Calculated properties

Within revPBE, cubic Laves phase Co2Ta is found to have a unit-cell parameter a of 6.758 angstrom. Experiment gives it a = 6.752 Å (C15).
Within GGA-PBE, C14 Laves phase NbFe2 [P63/mmc] is found to have a unit-cell parameter a of 4.787 angstrom and a lattice parameter c of 7.895 angstrom. Experiment gives it a = 4.835, c = 7.88 Å (C14).
Within MS2, bismuth tellurium iodide [P3m1] is found to have an E_form of -0.33 eV/atom. Experiment gives it a formation enthalpy of -82.58 kJ/mol (298 K, EMF data of Aliev and Babanly 2008).
Sn3CdCs2Se8 [P2_12_12_1] was studied in r2SCAN0, where its mean atomic volume equals 35.3 A^3/atom. When it is measured, the volume is 33.44 Å³/atom (293 K, diffraction).
pyrochlore yttrium dititanate [Fd-3m] was studied in HSE06+D3, where its unit-cell parameter a equals 9.993 angstrom. Experiment gives it a = 10.097 Å (303 K, powder XRD).
TbVO4 [I41/amd] was studied in MS2, where its elastic stiffness constant C33 equals 318 GPa, its elastic stiffness constant C44 equals 45.7 GPa and its elastic stiffness constant C66 equals 17.1 GPa. Measurements on it find a C66 of 13.1 GPa.
CsTa3O12Se2 [P-3m1] was studied in optB86b-vdW, where its unit-cell parameter a equals 5.576 angstrom and its lattice parameter c equals 10.438 angstrom. When it is measured, a = 5.515, c = 10.571 Å (293 K, diffraction).
niobium(V) iodide [P-1] was studied in rVV10, where its unit-cell parameter a equals 7.039 angstrom, its b-axis lattice constant equals 7.629 angstrom, its lattice parameter c equals 10.406 angstrom, its α equals 108.72 °, its interaxial angle β equals 90.87 ° and its γ equals 116.41 °. Experimentally, NbI5 (P-1) has a = 7.591, b = 10.322, c = 6.977 Å (X-ray diffraction, on the paper's own axes).
Within GGA-PBEsol, YGG (YGG) is found to have a polycrystalline shear modulus G of 84.3 GPa, a polycrystalline Young's modulus E of 217 GPa, an aggregate Poisson's ratio of 0.287, an elastic stiffness constant C11 of 274 GPa, an elastic stiffness constant C12 of 117 GPa and an elastic stiffness constant C13 of 117 GPa. As measured, Y3Ga5O12 (Ia-3d) has a shear modulus of 92 GPa (garnet, single crystal, average from measured elastic constants, Brillouin scattering), a Young's modulus of 235 GPa (garnet, single crystal, average from measured elastic constants, Brillouin scattering), a Poisson's ratio of 0.28 (garnet, single crystal, average from measured elastic constants, Brillouin scattering), a C11 of 287 GPa (single crystal) and a C12 of 117.3 GPa (ultrasonic velocities).
dibismuth trimolybdenum dodecaoxide [P2_1/c] was studied in revPBE+D3 (remark: D3 may have made this false; it relaxed far from the starting structure), where its theoretical band gap equals 2.68 eV. Experimentally, it has a band gap of 2.88 eV.
Within RPBE, orthorhombic caesium lead bromide [Pnma] is found to have a theoretical band gap of 2.32 eV.
Within MACE-MPA-0 (a learned potential that was trained on PBE), at its own relaxed structure and not DFT's, covellite CuS [P63/mmc] is found to have a mean atomic volume of 17.1 A^3/atom. In the lab, it shows a volume of 17.04 Å³/atom (diffraction).
common salt was studied in rev-vdW-DF2 (remark: without LO-TO splitting), where its top zone-centre optical mode equals 171 cm-1. Experimentally, NaCl (Fm-3m) has a highest zone-centre phonon of 164 cm⁻¹ (film, far-infrared transmission).
Within r2SCAN+rVV10, zircon-type lutetium vanadate is found to have a theoretical minimum direct band gap of 3.32 eV. As measured, it has a band gap of 3.79 eV (normal-incidence reflectance maximum).
Within HSE06, BiCdO2Cl [P21/m] is found to have a theoretical minimum direct band gap of 4.29 eV.
Within r2SCAN0, full-Heusler SnTiNi2 is found to have a mean atomic volume of 13.7 A^3/atom. Experimentally, SnTiNi2 (Fm-3m) has a volume of 14.11 Å³/atom (diffraction).